First-principles data

rock salt CaSe [No. 225], at 1 GPa; PET-OMAD-S (machine-learned potential); longitudinal speed of sound in a polycrystal 4.928 km/s; transverse speed of sound in a polycrystal 2.903 km/s; elastic Debye temperature 328.7 K
antifluorite Na2Se, +1% biaxial strain in the (110) plane; PBEsol; longitudinal speed of sound in a polycrystal 4.078 km/s; transverse speed of sound in a polycrystal 2.386 km/s; elastic Debye temperature 264.8 K
GeSiC2 [P-4m2], -1% uniaxial strain along [001]; PBEsol; longitudinal speed of sound in a polycrystal 9.589 km/s; transverse speed of sound in a polycrystal 5.979 km/s; elastic Debye temperature 881.2 K
CsCl-type RbCl; PET-OMAD-S (machine-learned potential); longitudinal speed of sound in a polycrystal 3.193 km/s; transverse speed of sound in a polycrystal 1.821 km/s; elastic Debye temperature 195.4 K; vs experiment: RbCl (B1, Fm-3m): transverse speed of sound 1.62 km/s (polycrystal); RbCl (Fm-3m): Debye temperature 165 K (calorimetric, low-temperature limit); RbCl (NaCl structure, Fm-3m): longitudinal speed of sound 3.093 km/s (polycrystal, derived from elastic constants and density, VRH average)
LaSn2Pb [No. 123]; PBEsol; longitudinal speed of sound in a polycrystal 3.351 km/s; transverse speed of sound in a polycrystal 1.817 km/s; elastic Debye temperature 200.2 K
NbVIr6 [No. 225]; PBE; longitudinal speed of sound in a polycrystal 5.710 km/s; transverse speed of sound in a polycrystal 3.393 km/s; elastic Debye temperature 457.9 K
Co3OsAl4 [Im-3m]; LDA; longitudinal speed of sound in a polycrystal 6.917 km/s; transverse speed of sound in a polycrystal 4.033 km/s; elastic Debye temperature 587.5 K
B2 CoAl [No. 221]; PET-OMAD-S (machine-learned potential); longitudinal speed of sound in a polycrystal 7.237 km/s; transverse speed of sound in a polycrystal 4.244 km/s; elastic Debye temperature 625.3 K; vs experiment: Debye temperature 630 K (calorimetric, adiabatic low-temperature calorimetry)
In4As3N [No. 215]; PBEsol; longitudinal speed of sound in a polycrystal 4.135 km/s; transverse speed of sound in a polycrystal 2.068 km/s; elastic Debye temperature 237.8 K
cubic Laves phase HfNi2; PET-OMAD-S (machine-learned potential); longitudinal speed of sound in a polycrystal 4.779 km/s; transverse speed of sound in a polycrystal 2.559 km/s; elastic Debye temperature 358.8 K
RuOs3Si4 [No. 229]; PBEsol; longitudinal speed of sound in a polycrystal 6.144 km/s; transverse speed of sound in a polycrystal 3.240 km/s; elastic Debye temperature 463.4 K
T2-MgAl2C2, +0.8% biaxial strain in the (11-20) plane; PBEsol; longitudinal speed of sound in a polycrystal 9.253 km/s; transverse speed of sound in a polycrystal 5.542 km/s; elastic Debye temperature 808.1 K
antifluorite Na2O; PBEsol; longitudinal speed of sound in a polycrystal 6.134 km/s; transverse speed of sound in a polycrystal 3.626 km/s; elastic Debye temperature 494.3 K
Hf3VN4 [No. 221]; PET-OMat-S (machine-learned potential) (remark: not the ground state); longitudinal speed of sound in a polycrystal 6.134 km/s; transverse speed of sound in a polycrystal 3.485 km/s; elastic Debye temperature 516.0 K
BeTe [F-43m]; PET-OMAD-S (machine-learned potential); longitudinal speed of sound in a polycrystal 4.620 km/s; transverse speed of sound in a polycrystal 2.735 km/s; elastic Debye temperature 321.3 K
AuAgIn [No. 216]; PET-MAD-S 1.6 (machine-learned potential); longitudinal speed of sound in a polycrystal 2.773 km/s; transverse speed of sound in a polycrystal 0.493 km/s; elastic Debye temperature 59.59 K
cubic BaSnO3 [Pm-3m], at 10 GPa; PET-OMAD-S (machine-learned potential); longitudinal speed of sound in a polycrystal 6.678 km/s; transverse speed of sound in a polycrystal 3.818 km/s; elastic Debye temperature 533.8 K; vs experiment: BaSnO3 (Pm-3m): transverse speed of sound 3.81 km/s (at 95% of the theoretical density, at room temperature, by ultrasonic pulse-echo, on a sintered polycrystal), Debye temperature 497 K (single crystal, calorimetric, flux-grown, undoped); BaSnO3 (cubic perovskite, Pm-3m) at ambient pressure: longitudinal speed of sound 6150 m/s
B1 RbI; LDA; longitudinal speed of sound in a polycrystal 2.427 km/s; transverse speed of sound in a polycrystal 1.264 km/s; elastic Debye temperature 118.6 K; vs experiment: longitudinal speed of sound 2.24 km/s (298 K), transverse speed of sound 1.2 km/s (at 298 K), Debye temperature 115 K (measured at about half the Debye temperature)
Mo3Ni [No. 221]; PET-OMAD-S (machine-learned potential); longitudinal speed of sound in a polycrystal 5.733 km/s; transverse speed of sound in a polycrystal 2.440 km/s; elastic Debye temperature 340.5 K
RuCuAl [No. 216]; PET-OMAD-S (machine-learned potential); longitudinal speed of sound in a polycrystal 5.072 km/s; transverse speed of sound in a polycrystal 1.600 km/s; elastic Debye temperature 221.7 K
ScCu2In [Fm-3m], on the lattice of TiCu2In; PET-OMAD-S (machine-learned potential); longitudinal speed of sound in a polycrystal 5.241 km/s; transverse speed of sound in a polycrystal 2.724 km/s; elastic Debye temperature 371.1 K
ScTi2B6 [R-3m]; PBEsol; longitudinal speed of sound in a polycrystal 11.59 km/s; transverse speed of sound in a polycrystal 7.654 km/s; elastic Debye temperature 1207 K
c-BAs, +1.6% uniaxial strain along [001]; PBEsol; longitudinal speed of sound in a polycrystal 7.649 km/s; transverse speed of sound in a polycrystal 4.942 km/s; elastic Debye temperature 675.1 K; vs experiment: unstrained BAs (zincblende, F-43m): Debye temperature 800 K
BN [No. 216], at 20 GPa; PET-OMAD-S (machine-learned potential); longitudinal speed of sound in a polycrystal 15.80 km/s; transverse speed of sound in a polycrystal 9.856 km/s; elastic Debye temperature 1824 K; vs experiment: BN (zinc blende, F-43m) at ambient pressure: transverse speed of sound 11200 m/s (orientational average, inelastic X-ray scattering); BN (zincblende, F-43m) at ambient pressure: longitudinal speed of sound 16.42 km/s (orientational average, from measured elastic moduli), Debye temperature 1700 K (derived from infrared spectrum, infrared spectroscopy)